Simulation summary

Calculations on NaIn2I3 in Immm (-1.5% biaxial strain in the (010) plane) with LDA (remark: without LO-TO splitting) yield a highest zone-center phonon frequency of 155 cm⁻¹.

Calculations on MgAg2SiSe4 in I-42m with PBEsol+D3(BJ)-ATM yield a volume of 23.9 Å³ per atom.

Calculations on AlNbO4 in Pnc2 (uniaxially strained by +0.8% along [100]) with TM yield an energy relative to the unstrained cell of 0.561 meV/atom and a uniaxial stress, positive in tension of 2.486 GPa.

With r2SCAN, we obtain for GeS2SiY4 in I-4m2 a computed band gap of 0.00 eV.

Calculations on GaLuNa2S4 in I-4 with HSE06 yield a computed smallest direct gap of 4.350 eV.

With PBEsol, we obtain for Ge2HfO8Sn in Cm a lowest optical phonon at the zone centre (negative if imaginary) of 87.17 cm⁻¹, a mean electronic relative permittivity of 4.187 and a long-wavelength refractive index (mean over directions) of 2.046.

With HSE06, we obtain for CGeSi in P3m1 (under 6 GPa) a computed band gap of 0.00 eV.

With PBEsol, we obtain for Ag2In in C2/c an electron-phonon coupling constant λ of 0.307 and an electrons' mean free path at 300 K of 16.85 nm.

With PBEsol, we obtain for O2SrZn in Cmcm (constrained to the BaZnO2 lattice) a computed band gap of 1.58 eV. In experiments on O2SrZn (Pnma), the band gap is 3.95 eV (nanostructure, optical absorption edge).

With OFR2, we obtain for AlCuSn in Ima2 a computed band gap of 0.00 eV.

Calculations on LuO8Si2Ta in I-4m2 with HSE06 yield a computed smallest direct gap of 5.400 eV and a hole mass (harmonic mean over directions) of 2.630 m_e.

Calculations on Ag6F8Sr in R-3 with r2SCAN (remark: doubtful) yield a mean electronic relative permittivity of 3.393 and a long-wavelength refractive index (mean over directions) of 1.842.

With HSE03, we obtain for chalcopyrite AgInSe2 in I-42d (ε = -4.5% along [110], all other strain components zero) a computed smallest direct gap of 0.854 eV. In experiments on unstrained AgInSe2 (chalcopyrite, I-42d), the band gap is 1.2 eV (direct).

Calculations on GaHO3Sr2 in I4mm with PBEsol yield a hole mass (harmonic mean over directions) of 1.312 m_e, a shear modulus (Hill average) of 54.70 GPa, a Young's modulus (Hill average) of 138.9 GPa, an elastic constant C11 of 178.3 GPa and an elastic constant C12 of 78.95 GPa.

With PBEsol, we obtain for LaNbO4 in F-43m a static dielectric constant of 5.0. Experimentally, LaNbO4 (C2/c) has a static permittivity of 19.3 (ceramic, at microwave frequency).

Calculations on NiAs-type AlP (under 8 GPa) with HSE06 yield a volume of 15.0 Å³ per atom.

With r2SCAN+rVV10, we obtain for ordered TiS0.25Te1.75 in P3m1 (constrained to the Mo4STe7 lattice) a lowest optical phonon at the zone centre (negative if imaginary) of 14.35 cm⁻¹.

Calculations on GeSi4Sn in P3m1 (under 1 GPa) with PBEsol (remark: without LO-TO splitting) yield a highest zone-center phonon frequency of 475 cm⁻¹.

Calculations on GeSiTa2Ti2 in P4mm (constrained to the Ta2V2GeSi lattice) with HSE06 yield a density of states within about 0.2 eV of the Fermi level of 0.405 states/eV per atom.

With r2SCAN, we obtain for LaNiGe in I41md a density of 7.082 g/cm³, a mean distance to the nearest neighbour of 2.642 Å, a lattice constant a of 4.217 Å, a lattice constant c of 14.25 Å and a mean distance from the Ni site to its 3 nearest neighbours of 2.405 Å. When it is measured, a = 4.208 Å (single crystal, single-crystal X-ray diffraction).

Calculations on HfNTi in P3m1 with PBEsol yield a volume of 13.7 Å³ per atom.

With HSE06, we obtain for RaSSrTe in R3m (ε = +3% along [0001], all other strain components zero) a computed band gap of 2.48 eV.

With LDA, we obtain for LaNaSe2 in P-3m1 (remark: doubtful) a mean electron effective mass of 1.08 electron masses.

With SevenNet-l3i5 (machine-learned potential), we obtain for Al2CoLaMg in P4/mmm a formation energy of -0.28 eV per atom.

With PBEsol, we obtain for ordered In3Se1.5S0.5 in Pm a formation energy of -0.38 eV per atom.

Calculations on Al5AsP2Sb2 in I-4m2 with r2SCAN yield a formation energy of -0.48 eV per atom.

With r2SCAN+rVV10+SOC, we obtain for MgPo in F-43m a formation energy of -0.62 eV per atom.

With PBEsol, we obtain for Al2O4Zn spinel (uniaxially strained by -0.75% along [110]) (remark: without LO-TO splitting) a highest zone-center phonon frequency of 755 cm⁻¹. In experiments on unstrained Al2O4Zn (Fd-3m), the highest zone-centre phonon is 758 cm⁻¹ (single crystal, Raman).

With PBEsol, we obtain for Au5V3 in Amm2 (remark: doubtful) a net magnetic moment of 0.25 μB per atom.

With PBEsol, we obtain for As3GeHg2PSi in P1 a lowest optical phonon at the zone centre (negative if imaginary) of 27.84 cm⁻¹.

With RPA@r2SCAN, we obtain for BRu2 in Pnnm a formation energy of 0.05 eV per atom.

With PET-MAD-S 1.6 (machine-learned potential), we obtain for AlGa5P3Sb3 in P3m1 (remark: without LO-TO splitting) a highest zone-center phonon frequency of 432 cm⁻¹.